| Formula | Space group | Case | Method | Remark | Result | observed |
|---|---|---|---|---|---|---|
| tetragonal yttrium dicarbide | - | substitutional gadolinium on the yttrium site (Gd_{Y}), site fraction 1/8 | LDA+U+SOC | - | electronic DOS in a window of about ±0.4 eV centered on the Fermi energy 0.258 states/eV per atom; total spin moment per cell 6.996 Bohr magnetons; highest spin moment of any atom 6.842 Bohr magnetons; maximum absolute site-resolved orbital moment m_orb 0.010 Bohr magnetons | - |
| K₂SiAs₂ | Ibam, #72 | - | DFT-PBEsol | - | volume per atom 29.0 Å³/atom | - |
| ZnN₆ | P1, #1 | substitutional aluminum on the zinc site (Al_{Zn}), site fraction 1/4 | DFT-PBEsol | doubtful: it relaxed to a cell whose proportions differ from the given one's by over 8% | substitution energy E_sub -0.70 eV | - |
| RuCoGaGe | F-43m | Hg substituting for Ga, 1 in 8 | SevenNet-l3i5 (machine-learned potential) | - | substitution energy E_sub 1.44 eV | - |
| (001)-oriented MnScGe surface | I4/mmm, #139 | slab thickness = 13.4 Å | DFT-r2SCAN | doubtful | surface energy γ 1.09 J/m² | - |
| (001)-oriented RuV₃ surface | Cmcm, #63 | slab thickness = 8.4 Å | vdW-DF3-opt1 | doubtful: it includes the strain energy of another functional's geometry | surface energy γ 3.15 J/m² | - |
| orthorhombic strontium tin oxide | Pnma, #62 | - | DFT-HSE06 | - | calculated widest DOS gap near the Fermi level E_F 3.598 eV; calculated HOMO-LUMO gap 3.598 eV | band gap 3.9 eV (powder, 295 K, UV-Vis-NIR reflectance) |
| Ta₂CSeTe | P3m1, #156 | substitutional nitrogen on the carbon site (N_{C}), site fraction 1/7 | rev-vdW-DF2 | - | electronic DOS in a window of about ±0.4 eV centered on the Fermi energy 0.250 states/eV per atom | - |
| Nb₃Si₂ | P4/mbm, #127 | - | PET-OMAD-S (machine-learned potential) | - | volume per atom 15.6 Å³/atom | - |
| Cu2Ru10Ir15Co9 | P31m | close pair | DFT-HSE06 | - | electronic DOS in a window of about ±0.4 eV centered on the Fermi energy 0.677 states/eV per atom; spin polarization P close to the Fermi level -1.43 %; total spin moment per cell 21.74 Bohr magnetons; highest spin moment of any atom 2.259 Bohr magnetons | - |
| Ca4MgSn3 | C2/c | - | DFT-PBEsol | - | cell length a 13.56 Å; unit cell dimension b 12.17 Å; lattice parameter c 5.989 Å | - |
| Li4SSe | P4/mmm | Cl substituting for S, 1 in 4 | DFT-HSE06 | - | calculated widest DOS gap near the Fermi level E_F 3.592 eV; calculated HOMO-LUMO gap 0.000 eV | - |